First-principles data

PBEsol run on pyrochlore yttrium dititanate finished: single-crystal elastic constant C33 = 352 GPa, single-crystal elastic constant C44 = 101 GPa, single-crystal elastic constant C66 = 101 GPa; vs measured: C44 = 97.2 GPa (at room temperature, by resonant ultrasound spectroscopy, on a single crystal)
PBEsol run on Ni2NbAl (Fm-3m) finished: net magnetization = 0.00 Bohr magnetons per atom